Calculated properties

Nb3TiCN3 [P3m1] was studied in GGA-PBEsol, where its average volume per atom equals 10 Å³ per atom. Within GGA-PBEsol, Pt3Fe [P4/mmm] (remark: not the ground state) is found to have an average volume per atom of 14 Å³ per atom. Experiment gives Pt3Fe (Pm-3m) a volume of 14.42 Å³/atom (diffraction). SnLi4Sc [F-43m] was studied in r2SCAN meta-GGA, where its average volume per atom equals 18 Å³ per atom. antifluorite beryllium carbide was studied in LAK, where its average volume per atom equals 7 Å³ per atom. As measured, it has a volume of 6.77 Å³/atom (diffraction). Within MACE-MPA-0 (machine-learned potential), Ga4B3Sb7 [R3] is found to have an average volume per atom of 24 Å³ per atom. Within vdW-DF-C09, C4H12AuN2O6 [C2/c] is found to have an average volume per atom of 8 Å³ per atom. Pd3GdB [Pm-3m] was studied in r2SCAN meta-GGA (remark: doubtful), where its average volume per atom equals 16 Å³ per atom. Experimentally, it has a volume of 14.25 Å³/atom (diffraction). InHfMg2 [P4/mmm] was studied in MACE-MPA-0 (machine-learned potential), where its average volume per atom equals 21 Å³ per atom.